DFT results

Crystal & Symmetry & Case & Functional & Remark & Result & lab value \\
\hline
Zr5Ga & Cmmm & - & PET-OMat-S (machine-learned potential) & - & ΔH$_{f}$ -0.19 eV per atom & - \\
WTiZr & #74 & - & DFT (PBEsol) & - & longitudinal acoustic velocity (polycrystalline average) 4.623 km s⁻¹; S-wave velocity of the polycrystalline material 1.968 km s⁻¹; Θ$_{D}$ (elastic) 252.4 K & - \\
ordered Hf$_{0.5}$Zr$_{0.5}$V$_{5}$ & #12 & - & PBEsol+DMFT & - & highest long-lived on-site d-electron moment in the paramagnetic (PM) phase 0.816 μB; largest instantaneous d-shell magnetic moment 2.061 μB; effective mass enhancement 1.469 & - \\
PtPdSr$_{2}$ & #160 & - & DFT (PBEsol) & - & K$_{0}$ 29 GPa & - \\
Ca$_{4}$AsSbO & #107 & -0.8% equibiaxial strain in (100) & r2SCAN+D3(BJ) & - & energy difference ΔE with respect to the unstrained lattice 1.197 meV per atom; average in-plane stress (tensile positive) -1.026 GPa & - \\
Ga$_{4}$AsPSb$_{2}$ & #82 & - & DFT (r2SCAN) & - & cell volume per atom 24.9 Å3/atom & - \\
Ga$_{3}$As$_{2}$Sb & #31 & using the Al$_{3}$As$_{2}$Sb cell parameters & HSEsol & - & calculated E$_{g}$ (direct) 0.547 eV & - \\
NaLa2C3O9F & P-6m2 & - & DFT (PBEsol) & - & ΔH$_{f}$ -2.44 eV per atom & - \\
rutile stannic oxide & - & +1.5% equibiaxial strain in (100) & PBEsol+D3(BJ)-ATM+SOC & without LO-TO splitting & highest-frequency Γ mode without LO–TO splitting 736 cm-1 & unstrained SnO2 (rutile, P42/mnm): highest zone-centre phonon 779.2 cm⁻¹ (powder, Raman) \\
Al$_{6}$RuNiRh$_{4}$ & #139 & - & DFT (PBEsol) & - & lowest Γ-point phonon frequency excluding acoustic modes (imaginary reported as negative) 121.1 cm-1 & - \\
potassium metagallate & #122 & - & DFT-LDA & - & calculated band-gap energy 3.09 eV & - \\
BeHg3S4 & P-43m & - & SOGGA & - & conduction-band effective mass 0.09 m0 & - \\
Ga$_{3}$Al$_{2}$N$_{3}$O$_{3}$ & #25 & - & DFT-LDA & - & ΔH$_{f}$ -1.75 eV per atom & - \\
CuInCa$_{2}$P$_{2}$ & #187 & - & hybrid DFT (HSE06) & - & lowest Γ-point phonon frequency excluding acoustic modes (imaginary reported as negative) -172.9 cm-1 & - \\
NbWSi$_{2}$ & #99 & - & hybrid DFT (HSE06) & - & ΔH$_{f}$ -0.35 eV per atom & - \\
Al$_{4}$HgSb$_{4}$S & #160 & - & PET-OMat-S (machine-learned potential) & - & lowest Γ-point phonon frequency excluding acoustic modes (imaginary reported as negative) 22.03 cm-1 & - \\
ordered CaS$_{0.2}$Te$_{0.8}$ & #119 & - & hybrid DFT (HSE06) & - & calculated E$_{g}$ (direct) 3.531 eV & - \\
antifluorite dirubidium selenide & #225 & - & PET-MAD-S 1.6 (machine-learned potential) & - & cell volume per atom 43.2 Å3/atom & volume 42.97 Å³/atom (diffraction) \\
Cd$_{3}$MgSe$_{3}$Te & #156 & using the MgZn$_{3}$Se$_{3}$Te cell parameters & evGW0@r2SCAN & - & calculated band-gap energy 1.69 eV & - \\
Pb6CdS7 & I4/mmm & - & DFT (PBEsol) & - & ΔH$_{f}$ -0.55 eV per atom & - \\
SnBaRb$_{2}$I$_{6}$ & #146 & - & DFT (PBEsol) & - & cell volume per atom 49.0 Å3/atom & - \\
BaHAt & P4/nmm & - & DFT (PBEsol) & - & mean electronic dielectric constant ε$_{∞}$ 5.429; n$_{∞}$ (orientational average) 2.330; birefringence (n$_{e}$ − n$_{o}$) 0.029 & - \\
zinc telluride & - & +4.5% shear deformation between [001] and [110] & DFT (PBEsol) & - & lowest Γ-point phonon frequency excluding acoustic modes (imaginary reported as negative) 178.0 cm-1 & - \\
In3As2P & I-4m2 & - & DFT-LDA & - & K$_{0}$ 63 GPa & - \\
HgMg$_{3}$S$_{2}$Se$_{2}$ & #160 & - & DFT (PBEsol) & - & lowest Γ-point phonon frequency excluding acoustic modes (imaginary reported as negative) 27.15 cm-1 & - \\
Ga$_{4}$NPAs$_{2}$ & #6 & - & DFT (r2SCAN) & - & cell volume per atom 18.9 Å3/atom & - \\
WTaN & #157 & using the TaNbN cell parameters & DFT (r2SCAN) & - & electrical resistivity at 300 K 73.0 micro-ohm cm & - \\
GaIrRuMg & #216 & using the MgRuIrSn cell parameters & TM & - & D(E) averaged from about 0.2 eV below to about 0.2 eV above E$_{F}$ 0.980 states/eV per atom; mean carrier speed at the Fermi energy 4.449 10⁵ m/s & - \\
MgZn2SeTe2 & I-4m2 & - & HSE12 & - & highest Gamma-point phonon wavenumber of the calculated cell 302.0 cm-1 & - \\
In$_{2}$NaClBr$_{2}$ & #139 & - & DFT (PBEsol) & - & calculated band-gap energy 1.36 eV & - \\
LaY3O4F4 & I4mm & - & DFT (r2SCAN) & doubtful: the cell and its end members may not have kept one structure & energy of mixing ΔE$_{mix}$ (reference states: YOF and LaOF, both in space group P4/nmm) 19.33 meV per atom & - \\
Hf2Ta3VC6 & P3m1 & - & DFT (PBEsol) & - & D(E) averaged from about 0.4 eV below to about 0.4 eV above E$_{F}$ 0.309 states/eV per atom; isotropic shear modulus μ (Hill approximation) 216.9 GPa; Young's modulus E in the Hill approximation 525.9 GPa; single-crystal elastic constant C11 580.9 GPa; single-crystal elastic constant C12 142.2 GPa; single-crystal elastic constant C13 187.2 GPa & - \\